DFT results

[HSE06] Cu3Pt [#221], ε_[110] = -3%, uniaxial: volume = 12.7 Å³/atom
[GGA-PBEsol] BaFeMnO8P2 [#146] (remark: not the ground state): volume = 12.3 Å³/atom
[PET-OMAD-S+D3(BJ) (machine-learned potential)] C8H12N4 [#2], pressure: 2 GPa: volume = 7.8 Å³/atom; vs experiment: C8H12N4 (P-1) at ambient pressure: volume = 9.86 Å³/atom (183 K, diffraction)
[r²SCAN] ordered Ga2SiTe0.5Se0.5 [#82]: volume = 24.4 Å³/atom
[GGA-PBEsol] Ge2Nb2Si4W [#12], ε_[001] = +3%, uniaxial: volume = 14.8 Å³/atom
[HSE06] K2O [R-3m]: volume = 26.3 Å³/atom; vs experiment: K2O (Fm-3m): volume = 22.22 Å³/atom (diffraction)
[GGA-PBEsol] CeFTe [#194]: volume = 22.2 Å³/atom
[r²SCAN] CeMgP2Ru2 [#164]: volume = 16.4 Å³/atom